{"formula": "Fe2Al", "sg": "Cmmm", "xc": "GGA-PBEsol", "volume per atom [Å3/atom]": 12}
{"formula": "yttrium niobate", "sg": "Cmmm", "xc": "HSE06@PBE", "calculated Eg (direct) [eV]": 4.481, "measured": "YNbO4 (C2/c): band gap = 4.4 eV (transmittance)"}